{"compound": "layered Li2MnO3", "space_group": "C2/m", "system": "-0.75% uniaxial strain along [100]", "method": "DFT-PBEsol", "remark": "not the ground state", "longest distance from O to its first shell of neighbours [Å]": 2.130, "mean transverse strain [%]": 0.146}
{"compound": "AuNaC2N2", "space_group": "R-3, #148", "method": "DFT-r2SCAN", "calculated band gap [eV]": 1.8}
{"compound": "TaV3C4 (tantalum vanadium carbide)", "space_group": "P-6m2, #187", "method": "DFT (LDA)", "remark": "without LO-TO splitting", "highest zone-center phonon [cm⁻¹]": 796}
{"compound": "alpha-silicon nitride", "system": "+3.6% shear deformation between [0001] and [1-100]", "method": "PBE0@PBE", "calculated band gap [eV]": 6.7, "experimental value": "unstrained Si3N4 (P31c): optical gap = 5.6 eV (powder, diffuse reflectance edge)"}
{"compound": "PbHg2ZnTe4 (lead mercury zinc telluride)", "space_group": "Amm2, #38", "method": "DFT-PBEsol", "density [g/cm³]": 6.912, "mean distance to the nearest neighbour [Å]": 2.770, "lattice constant a [Å]": 9.145, "lattice constant b [Å]": 9.287, "lattice constant c [Å]": 13.40}
{"compound": "ScYSi2O7", "space_group": "C2, #5", "system": "under biaxial strain of +0.8% in the (100) plane", "method": "HSEsol", "calculated smallest direct gap [eV]": 6.694}
{"compound": "NbTaCN", "space_group": "P3m1, #156", "system": "under biaxial strain of -1.2% in the (0001) plane", "method": "DFT-PBE", "lattice constant a [Å]": 3.228, "lattice constant c [Å]": 5.969, "density [g/cm³]": 9.245, "mean distance to the nearest neighbour [Å]": 2.040, "shortest distance from C to its first shell of neighbours [Å]": 2.041, "longest distance from C to its first shell of neighbours [Å]": 2.084}
{"compound": "L12 MnNi3", "space_group": "Pm-3m", "method": "DFT-PBEsol", "volume [Å³ per atom]": 11, "experimental value": "volume = 11.60 Å³/atom (diffraction)"}
{"compound": "bismuth telluride", "space_group": "R-3m, #166", "system": "under biaxial strain of +2% in the (0001) plane", "method": "PBE+D3(BJ)", "lattice constant a [Å]": 4.475, "lattice constant c [Å]": 29.60, "density [g/cm³]": 7.771, "mean distance to the nearest neighbour [Å]": 3.121, "shortest distance from Bi to its first shell of neighbours [Å]": 3.087, "longest distance from Bi to its first shell of neighbours [Å]": 3.258, "experimental value": "unstrained Bi2Te3 (rhombohedral, R-3m): a = 4.38, c = 30.5 Å; unstrained Bi2Te3 (tetradymite, R-3m): density = 7.7 g/cm³"}
{"compound": "Ru7Co intermetallic", "space_group": "Amm2, #38", "system": "uniaxially strained by -0.5% along [001]", "method": "DFT-PBEsol", "volume [Å³ per atom]": 13}
{"compound": "antimony triselenide", "system": "ultrathin sheet", "method": "DFT-PBE", "ionization energy [eV]": 5.5}
{"compound": "Sc2GaAl3N6 (scandium gallium aluminum nitride)", "space_group": "C2/m, #12", "method": "PET-OMat-S (machine-learned potential)", "formation energy [eV per atom]": -1.2}
{"compound": "LiTa2O5 (lithium tantalum oxide)", "space_group": "Pnma, #62", "method": "DFT-r2SCAN", "remark": "doubtful: a missing or small moment may come from starting with too little spin, or none", "density of states within about 0.4 eV of the Fermi level [states/eV per atom]": 0.302}
{"compound": "SrPbRu2O6 (strontium lead ruthenium oxide)", "space_group": "Fm-3m, #225", "method": "DFT-PBE", "volume [Å³ per atom]": 13}
{"compound": "PZO", "space_group": "Amm2, #38", "system": "+1.5% strain along [010], no Poisson relaxation", "method": "PET-OMat-S (machine-learned potential)", "remark": "without LO-TO splitting", "highest zone-center phonon [cm⁻¹]": 514}
{"compound": "Hf2NbVN4 (hafnium niobium vanadium nitride)", "space_group": "C2/m, #12", "method": "SevenNet-l3i5 (machine-learned potential)", "shear modulus (Hill average) [GPa]": 108.9, "Young's modulus (Hill average) [GPa]": 284.7, "Poisson's ratio (Hill average)": 0.307, "longitudinal speed of sound in a polycrystal [km/s]": 6.062, "transverse speed of sound in a polycrystal [km/s]": 3.196, "elastic Debye temperature [K]": 480.7}
{"compound": "Hf8Al4CN3", "space_group": "P-3m1", "method": "SevenNet-l3i5 (machine-learned potential)", "shear modulus (Hill average) [GPa]": 62.48, "Young's modulus (Hill average) [GPa]": 163.8, "elastic constant C11 [GPa]": 214.7, "elastic constant C12 [GPa]": 105.4, "elastic constant C13 [GPa]": 104.6, "elastic constant C33 [GPa]": 242.4}
{"compound": "FeSi-type RuGe", "method": "SevenNet-l3i5 (machine-learned potential)", "volume [Å³ per atom]": 15}
{"compound": "HgZn3S4", "space_group": "P-4m2", "system": "-1.2% biaxial strain in the (001) plane", "method": "DFT-r2SCAN", "volume [Å³ per atom]": 21}
{"compound": "ordered Si0.5Ge0.5O2", "space_group": "P1, #1", "method": "DFT-PBEsol", "remark": "doubtful", "energy relative to the P21 order [meV/atom]": -18.35}
{"compound": "TaMo5N6", "space_group": "C2/m", "system": "at 4 GPa", "method": "PET-OMat-S (machine-learned potential)", "volume [Å³ per atom]": 10}
{"compound": "Cu2HgSiTe4", "space_group": "Aem2", "method": "DFT (LDA)", "volume [Å³ per atom]": 27}
{"compound": "KNbO3", "space_group": "Pm-3m", "system": "+3% biaxial strain in the (001) plane", "method": "PET-MAD-S 1.6+D3(BJ) (machine-learned potential)", "energy relative to the unstrained cell [meV/atom]": 25.82, "mean in-plane stress, positive in tension [GPa]": 10.33}
{"compound": "ZrPb2O6 (zirconium lead oxide)", "space_group": "C222, #21", "method": "MACE-MPA-0 (machine-learned potential)", "formation energy [eV per atom]": -1.5}